Task: estimate the DD-RSH-CAM, as a correction to r²SCAN result for the (11$\bar{2}$0) surface plane of hexagonal cadmium(II) selenide (atoms: as cut).
Answer: IP (DD-RSH-CAM) 5.83 eV and DD-RSH-CAM electron affinity 3.78 eV
As measured, CdSe (P63mc) has an ionisation energy of 6.6 eV (photoemission threshold). As measured, CdSe (hexagonal, P63mc) has an electron affinity of 4.95 eV.

Task: estimate the r2SCAN result for ZnAlSbS (R3m).
Answer: E$_{form}$ -0.55 eV per atom